Calculated properties

According to PBEsol, Nb₂Hf₂CN₃ (Pmmm) has an energy of formation of -1.46 eV per atom.

According to vdW-DF-cx, Ag2CdI4 (I-42m) (+2.4% biaxial strain in the (100) plane, other dimensions held) has a lowest optical phonon at the zone centre (negative if imaginary) of 30.05 cm⁻¹.

According to r2SCAN, gamma′-Ni3Al (Pm-3m) (-0.8% biaxial strain in the (001) plane) has a density of states within about 0.2 eV of the Fermi level of 0.556 states/eV per atom, a mean Fermi velocity of 3.161 10⁵ m/s, a spin polarisation near the Fermi level of -62.55 %, a largest spin moment on one atom of 0.348 μB, an energy relative to the unstrained cell of 1.114 meV/atom and a mean in-plane stress, positive in tension of -2.058 GPa. Measurements on unstrained Ni3Al (cubic Cu3Au type (L1_2), Pm-3m) find an ordered moment of 0.075 μB (for Ni, magnetisation).

According to PBEsol, Mo2Si (I4/mcm) has a density of states within about 0.2 eV of the Fermi level of 0.772 states/eV per atom.

According to LAK, W2Al (I4/mmm) (remark: doubtful: the average over energy may be far from the value at the Fermi level itself, and can even change the other way) has a density of states within about 0.4 eV of the Fermi level of 0.584 states/eV per atom.

According to PBEsol, GaLu₃C₂F₄ (Cm) (remark: doubtful: two programs disagree under PBEsol) has a volume of 15.0 Å³ per atom.

According to PBEsol, ordered Mg₀.₅Zn₀.₅Se (R3m) has an elastic Debye temperature of 249.9 K.

At the r2SCAN+D3(BJ) level, K₄SeSO₆ (P3m1) ((0001)-plane biaxial strain: -1%) shows a static permittivity of 7.2.

At the HISS level, tetragonal Heusler FeRh₂Sb shows a volume of 14.8 Å³ per atom.

According to HSE06, TaMo3 (Immm) (+1.5% shear strain between [010] and [001]) has a calculated band gap of 0.00 eV.

According to BEEF-vdW, RuTi₃ (Immm) has a density of states within about 0.2 eV of the Fermi level of 1.151 states/eV per atom, a mean Fermi velocity of 2.625 10⁵ m/s, a Drude plasma energy (mean over directions) of 4.236 eV and a resistivity times mean free path, ρλ (mean over directions) of 8.989 10⁻¹⁶ Ω m².

According to HSE06+BSE, KFrBr₂ (R3̄m) has a binding energy of the lowest direct exciton of 0.717 eV, an energy of the lowest bright exciton of 4.394 eV and a refractive index at 589 nm with excitons of 1.815.

According to HSE12s, scheelite-type LuVO4 (I41/a) (at 10 GPa) has a calculated smallest direct gap of 4.790 eV. When LuVO4 (I41/amd) is measured, the optical gap is 3.76 eV (at an unstated temperature, by optical absorption, on a single crystal).

At the PBEsol level, Hg₆MgSe₅Te₂ (R3m) ((0001)-plane biaxial strain: -2.4%) shows a volume of 29.3 Å³ per atom.

According to PBEsol, double perovskite TaAlSr₂O₆ has a lowest optical phonon at the zone centre (negative if imaginary) of -49.04 cm⁻¹, a mean electronic relative permittivity of 4.386, a long-wavelength refractive index (mean over directions) of 2.094 and a birefringence (extraordinary less ordinary index) of 0.000.

According to r2SCAN+rVV10, Mo₃S₂Se₄ (P3̄m1) has a density of states within about 0.2 eV of the Fermi level of 0.415 states/eV per atom.